## monoclinic Na3AsF6 in C2/m
r2SCAN meta-GGA results
E_f: -2.66 eV/atom

## triclinic Mg3Hf2Ta2S8 in P1
r2SCAN meta-GGA results
E_f: -1.47 eV/atom

## lanarkite (Pb2O(SO4))
DFT (PBE) results
E_f: -1.38 eV/atom
expt.: formation enthalpy -1157.5 kJ/mol (298 K)

## monoclinic NiWO4 in P2/c
r2SCAN+U results
E_f: -1.94 eV/atom
expt.: formation enthalpy -1127 kJ/mol

## hexagonal DyRhP in P-6m2
r2SCAN meta-GGA results
E_f: -1.37 eV/atom

## cubic Sb2O3 in I-43m
DFT (PBE) results
E_f: -1.21 eV/atom
expt.: Sb4O6 (phase not stated): formation enthalpy -1441 kJ/mol (298.15 K)

## monoclinic La6Mn4P4O7 in Cm
r2SCAN meta-GGA results
E_f: -2.52 eV/atom

## tetragonal K2Au in I4/mmm
DFT (PBE) results
E_f: -0.21 eV/atom

## tetragonal Sc2Ni2SnTe in P-4m2
DFT (PBE) results
E_f: -0.80 eV/atom

## triclinic Ca3Cu2Mn3O12 in P1
r2SCAN+U results
E_f: -2.04 eV/atom

## orthorhombic PbSbO2I in Cmcm
HSE06 hybrid DFT results
E_f: -1.09 eV/atom

## YMnPO in P4/nmm
r2SCAN meta-GGA results
E_f: -2.21 eV/atom

## Ni2Se3S in P21
r2SCAN+rVV10 results
E_f: -0.28 eV/atom

## cubic CuBeSb in F-43m
r2SCAN meta-GGA results
E_f: 0.15 eV/atom

## tetragonal TlCaF5 in P4/nbm
r2SCAN meta-GGA results
E_f: -2.92 eV/atom

## BaPtAs2 in Cmcm
r2SCAN+rVV10 results
E_f: -0.96 eV/atom

## ZrFeP in Pnma
r2SCAN meta-GGA results
E_f: -0.98 eV/atom

## orthorhombic RbLiAu2S2 in Cmme
r2SCAN+rVV10 results
E_f: -0.76 eV/atom

## orthorhombic CsBaBr2Cl in Pnma
DFT (PBE) results
E_f: -2.18 eV/atom

## tetragonal KTlCl4 in I41/a
DFT (PBE) results
E_f: -1.19 eV/atom

## orthorhombic ZrSi2S6 in C222
optB86b-vdW results
E_f: -0.83 eV/atom

## monoclinic AgCo2F6 in C2/m
r2SCAN+U results
E_f: -1.99 eV/atom

## monoclinic BaLaInO4 in P21
r2SCAN meta-GGA results
E_f: -2.79 eV/atom

## orthorhombic CsKPtP2 in Pmma
r2SCAN meta-GGA results
E_f: -0.65 eV/atom

## orthorhombic POI3 in Pnma
PBE+D3 results
E_f: -0.48 eV/atom

## orthorhombic Na2Ba2(CO3)3 in Amm2
r2SCAN meta-GGA results
E_f: -2.20 eV/atom

## tetragonal SrCu2Ge2 in I4/mmm
r2SCAN meta-GGA results
E_f: -0.40 eV/atom

## cubic LiMgAuSn in F-43m
DFT (PBE) results
E_f: -0.33 eV/atom

## NiAl2GeO6 in R3
r2SCAN meta-GGA results
E_f: -2.42 eV/atom

## orthorhombic Zr2Fe3Si4 in Cmce, non-spin-polarized
r2SCAN meta-GGA results
E_f: -0.49 eV/atom

## orthorhombic BeB2O4 in Iba2
r2SCAN+rVV10 results
E_f: -2.69 eV/atom

## hexagonal TaOs3 in P63/mmc
DFT (PBE) results
E_f: -0.11 eV/atom